How well do first-principles methods describe Hf9Ni11 (I4/m)?

Lattice constant a
- calculated, DFT (r2SCAN): 9.811 Å
- experiment: 9.801 Å (polycrystal, powder XRD)
- experiment: 9.79 Å (XRD)

Lattice constant c
- calculated, DFT (r2SCAN): 6.383 Å
- experiment: 6.53 Å (XRD)
- experiment: 6.532 Å (polycrystal, powder XRD)